At the DFT-r2SCAN level, tetragonal NbTaK2O6 [P4/mmm] shows a ΔH_f of -2.85 eV per atom.
According to rev-vdW-DF2, trigonal Nb2TaZrN4 [P3m1] (remark: doubtful: it includes the strain energy of another functional's geometry) has a ΔH_f of -1.40 eV per atom.
According to DFT-PBE, orthorhombic Ni3Pd [Cmmm] (remark: doubtful: it includes the strain energy of another functional's geometry) has a ΔH_f of 0.07 eV per atom.
According to DFT (LDA), CoBN2 [P-6m2] (remark: doubtful: it includes the strain energy of another functional's geometry) has a ΔH_f of -0.01 eV per atom.
According to r2SCAN+D3(BJ), orthorhombic Al8EuLa [Cmmm] (remark: doubtful: it includes the strain energy of another functional's geometry) has a ΔH_f of -0.34 eV per atom.
According to revTPSS, rutile germanium oxide (remark: doubtful: it includes the strain energy of another functional's geometry) has a ΔH_f of -1.74 eV per atom. When GeO2 (P42/mnm) is measured, the formation enthalpy is -580.1 kJ/mol (298.15 K).
At the DFT-r2SCAN level, HfSi3C4 [P3m1] (remark: doubtful: it includes the strain energy of another functional's geometry) shows a ΔH_f of -0.22 eV per atom.
According to PBE+U, trigonal SnCr5La3O14 [P321] has a ΔH_f of -2.63 eV per atom.
At the AM05 level, Hf5SiN8 [R-3m] (remark: doubtful: it includes the strain energy of another functional's geometry) shows a ΔH_f of -1.64 eV per atom.
According to DFT-r2SCAN, trigonal Mn3CdSe4 [P3m1] (remark: doubtful: it includes the strain energy of another functional's geometry) has a ΔH_f of -0.86 eV per atom.
At the DFT-PBEsol level, trigonal ordered Cd0.5Zn0.5S [P3m1] shows a ΔH_f of -0.69 eV per atom.
According to DFT-PBEsol, BaSrCa2Sn2 [Pmn21] has a ΔH_f of -0.72 eV per atom.
According to DFT-PBE, Mo5Ni [P-6m2] has a ΔH_f of 0.33 eV per atom.
According to DFT-PBEsol, monoclinic GST-225 (Ge2Sb2Te5) [Cm] has a ΔH_f of -0.06 eV per atom. Experiment gives Ge2Sb2Te5 (layered tetradymite-like, P-3m1) a formation enthalpy of -96.16 kJ/mol (298 K, silver-saturated, extrapolated from 455-505 K, EMF of galvanic cells).
According to DFT (LDA), tetragonal Zr2HfGeO8 [P-4m2] (remark: doubtful: it includes the strain energy of another functional's geometry) has a ΔH_f of -3.24 eV per atom.
According to DFT-PBEsol, tetragonal ScAgO2 [I4_1/amd] has a ΔH_f of -2.13 eV per atom.
At the PW91 level, rhombohedral ordered ZnSe0.5Te0.5 [R-3m] (remark: doubtful: it includes the strain energy of another functional's geometry) shows a ΔH_f of -0.28 eV per atom.
According to DFT-PBE, orthorhombic ferric arsenate (FeAsO4) [Cmcm] has a ΔH_f of -1.15 eV per atom. When FeAsO4 (P21/c) is measured, the formation enthalpy is -899 kJ/mol (298.15 K, calorimetry).
According to PET-OMat-S+D3(BJ) (machine-learned potential), orthorhombic AlB7N8 [Cmm2] has a ΔH_f of -1.17 eV per atom.
According to MACE-MPA-0 (machine-learned potential), MoFeB2 [Pmc21] has a ΔH_f of -0.38 eV per atom.
At the LAK level, monoclinic Zn2CdMg3O6 [Cm] (remark: doubtful: it includes the strain energy of another functional's geometry) shows a ΔH_f of -2.28 eV per atom.
At the DFT-r2SCAN level, orthorhombic Zn2CdMg2S5 [Imm2] shows a ΔH_f of -1.22 eV per atom.
According to PET-OMat-S (machine-learned potential), AgLiClBr [P3m1] has a ΔH_f of -1.16 eV per atom.
According to DFT-PBE, tetragonal SnPbLa2O6 [P4/mmm] (remark: doubtful: it includes the strain energy of another functional's geometry) has a ΔH_f of -1.81 eV per atom.